Calculated properties

zircon-type ScVO4 [I41/amd], at 6 GPa
functional: r2SCAN
V/N: 11.3 Å3/atom
observed: ScVO4 (I41/amd) at ambient pressure: volume = 11.79 Å³/atom (296 K, diffraction)

CrFe4 [I4/mmm, #139]
functional: PBEsol
frequency of the lowest Γ-point optical mode (negative values denote imaginary frequencies): 176.5 cm-1

SnTe2 [R-3m], on the lattice of ZrTe2
functional: r²SCAN+D3(BJ)
frequency of the lowest Γ-point optical mode (negative values denote imaginary frequencies): 18.78 cm-1

AuIn [I41/amd, #141]
functional: PBEsol
remark: without LO-TO splitting
top zone-centre optical mode: 143 cm-1

Y2CuIr [P4/mmm]
functional: PBEsol
D(E) averaged from about 0.4 eV below to about 0.4 eV above EF: 0.606 states/eV per atom
shear modulus (VRH average): 42.82 GPa
Hill Young's modulus EH: 113.7 GPa
largest normal-mode wavenumber at the simulation cell's Brillouin-zone center: 194.8 cm-1
mixing enthalpy with respect to Pm-3m YIr and Pm-3m YCu: -39.36 meV/atom
polycrystalline Poisson's ratio ν (Hill average): 0.328

Sc2GaAl2N5 [R3m]
functional: HISS
calculated bandgap energy: 2.34 eV

ScIrRhGa [F-43m], on the lattice of ScIrCoGa
functional: HSE06
D(E) averaged from about 0.2 eV below to about 0.2 eV above EF: 0.081 states/eV per atom

InGaAlN3 [P3m1], -3% biaxial strain in the (11-20) plane
functional: PBEsol
V/N: 11.9 Å3/atom

beta-indium monoselenide [P63/mmc, #194]
functional: PET-OMat-S+D3(BJ) (machine-learned potential)
V/N: 29.5 Å3/atom

Pd4AuSn [C2/m, #12], +1.5% uniaxial strain along [001], other dimensions held
functional: r²SCAN+SOC
calculated bandgap energy: 0.00 eV

HgIn4Sb4S [R3m, #160]
functional: HSE06
formation energy: -0.23 eV/atom

CrRh4 [I4/mmm]
functional: MACE-MPA-0 (machine-learned potential)
formation energy: -0.02 eV/atom

Li4AgAu3S4 [C2/m, #12]
functional: SevenNet-l3i5 (machine-learned potential)
formation energy: -0.73 eV/atom

TiPtS2Se2 [P-3m1, #164], at 6 GPa
functional: rev-vdW-DF2
frequency of the lowest Γ-point optical mode (negative values denote imaginary frequencies): 56.30 cm-1

Sr2ZnCdO2Te2 [Cm, #8]
functional: PBEsol
longitudinal wave speed cL in a polycrystal: 3.679 km/s
transverse acoustic velocity vT in polycrystalline form: 1.923 km/s
elastic-constant Debye temperature TD: 221.1 K

YGe2NbO8 [I-4m2, #119]
functional: r2SCAN
me*: 2.25 m0